DFT results

Q: What does HSE06 give for a (0 1 0)-oriented surface of Ti₃V₂C₅ in C2/m, no. 12 (6.3 Å slab) (remark: doubtful: it includes the strain energy of another functional's geometry)?
A: The specific surface energy is 1.6 J/m².

Task: estimate the HSE06 result for VW7Mo4Pd4 in I4mm.
Answer: theoretical Eg 0.0 eV

Task: estimate the PBEsol result for InGa₆P₃NSb₃ in Cm, no. 8 (remark: doubtful: the cell and its end members may not have kept one structure).
Answer: InGa₆P₄Sb₃–InGa₆N₄Sb₃ mixing energy (Cm endmembers as reference) 35.87 meV per atom

Q: What does HSE06 give for BaAuFeF₆ in C2, no. 5 (remark: doubtful: two programs disagree under PBEsol)?
A: The net spin moment is 0.6 μB per atom.

Q: What does r2SCAN give for the (001) surface of PdCuSn in I4/mmm (20.3 Å film)?
A: The vacuum work function is 4.5 eV.

Q: What does r²SCAN+rVV10 give for NaO₂Cl in C2/c, no. 15?
A: The ΔHf is -0.8 eV per atom.
As measured, it has a formation enthalpy of -72.65 kcal/mol (298 K).

Q: What does HSEsol give for a (0 0 1)-oriented surface of YWN₃ in C2/c, no. 15 (11.6 Å slab)?
A: The ionization potential (IP) is 6.3 eV.

Task: estimate the PBEsol result for a (1 1 0)-oriented surface of NbWMo₂ in F4̄3m, no. 216 (6.7 Å slab).
Answer: vacuum work function 4.8 eV

Q: What does r²SCAN+SOC give for Zn incorporated on the Ag sublattice in PdAg₃ in P6₃/mmc, no. 194 (1 out of 18)?
A: The average DOS within approximately ±0.4 eV of the Fermi level is 0.246 states/eV per atom.

Q: What does PBEsol give for Si incorporated on the Al sublattice (next to 3 As and 1 P) in In₃Al₃PAs₅ in Pm, no. 6 (1 out of 6)?
A: The theoretical occupied-unoccupied gap is 0.000 eV.

Q: What does PBEsol give for a (1 1 0)-oriented surface of Ta₃Mo₂ in I4/mmm, no. 139 (9.1 Å slab)?
A: The specific surface energy is 2.9 J/m².

Task: estimate the SevenNet-l3i5 (machine-learned potential) result for a neutral Zn antisite on the Al site (site 1 of 3) in Ba₂MgZn₃Al₄ in P4̄m2, no. 115 (30-atom supercell, referenced to the pure elements).
Answer: ΔEf 0.1 eV

Task: estimate the r2SCAN result for the (100) surface of SnAs in I4mm (4.0 Å film).
Answer: vacuum work function 4.8 eV

Q: What does HSE06 give for Fe substituting for Ni in NiAgCu2Al6 in P3m1 (1 in 4)?
A: The ΔE_sub is 1.4 eV.

Task: estimate the optB88-vdW result for a neutral Ge vacancy in BaRh₃Ge₂ in Imma, no. 74 (simulation box of 36 atoms).
Answer: average DOS within approximately ±0.4 eV of the Fermi level 0.457 states/eV per atom

Q: What does HSE06 give for a (0 1 0)-oriented surface of HfIn₂ in Cmmm, no. 65 (6.7 Å slab)?
A: The vacuum work function is 4.0 eV.

Q: What does HSE06 give for Al incorporated on the In sublattice (site 1 of 2) in In₂SnS₅ in P1, no. 1 (1 out of 8)?
A: The theoretical widest DOS gap near the Fermi level EF is 2.562 eV and the theoretical occupied-unoccupied gap is 2.562 eV.

Q: What does PBEsol give for a neutral Ru vacancy in RuRh3 in I4/mmm (32-atom cell)?
A: The average DOS within approximately ±0.4 eV of the Fermi level is 1.222 states/eV per atom.

Q: What does PBEsol give for a neutral Ti vacancy (site 1 of 2) in ZrTi4N2 in R-3m (28-atom cell)?
A: The average DOS within approximately ±0.4 eV of the Fermi level is 0.847 states/eV per atom.

Q: What does HSE06 give for Bi substituting for Fe in L12 Fe3Pt in Pm-3m (1 in 24) (remark: doubtful: it includes the strain energy of another functional's geometry)?
A: The ΔE_sub is 0.2 eV.

Q: What does LDA give for a (0 0 1)-oriented surface of beta-BiFeO₃ (8.1 Å slab) (remark: not the ground state)?
A: The average DOS within approximately ±0.2 eV of the Fermi level is 0.473 states/eV per atom, the spin polarization ratio near the Fermi energy is -66.11 % and the maximum local spin moment is 3.538 μB.

Task: estimate the HSE06 result for CsKAc₂Cl₈ in Imma, no. 74.
Answer: theoretical Eg 5.1 eV

Q: What does HSE06+D3(BJ) give for Hf incorporated on the In sublattice (6-fold site) in In₃Se₄ in R3̄m, no. 166 (1 out of 12)?
A: The average DOS within approximately ±0.4 eV of the Fermi level is 0.265 states/eV per atom.

Task: estimate the LDA result for TlHgInCl₆ in P312, no. 149.
Answer: theoretical Eg 2.4 eV

Task: estimate the PBEsol result for SrCaZnN₂ in I4mm, no. 107 (remark: doubtful).
Answer: conduction-band effective mass 0.36 m_e

Task: estimate the r²SCAN+D3(BJ) result for the (11-20) surface of V2Ru in P-3m1 (10.3 Å film).
Answer: specific surface energy 3.5 J/m²

Task: estimate the HSE06 result for BaLaTi2O5 in P4/mmm.
Answer: average DOS within approximately ±0.4 eV of the Fermi level 0.270 states/eV per atom

Q: What does r2SCAN give for Hf₃Zr₅Au₈In₄ in Amm2, no. 38?
A: The B0 is 140 GPa.

Task: estimate the PET-MAD-S 1.6 (machine-learned potential) result for a neutral La vacancy in LaZnSi in P6₃/mmc, no. 194 (24-atom supercell, referenced to the pure elements).
Answer: ΔEf 3.3 eV

Task: estimate the BEEF-vdW result for Ni substituting for Rh in VRh in P4/mmm (1 in 16) (remark: doubtful: it includes the strain energy of another functional's geometry).
Answer: ΔE_sub 0.4 eV

Q: What does SevenNet-l3i5 (machine-learned potential) give for rock-salt ScAs in Fm-3m?
A: The mean atomic volume is 21 Å³ per atom.
When it is measured, the volume is 20.39 Å³/atom (diffraction).

Q: What does LDA+U give for Sc₃InCr₂O₁₂ in Amm2, no. 38 (remark: doubtful)?
A: The hole effective mass (harmonic mean over directions) is 2.042 m_e.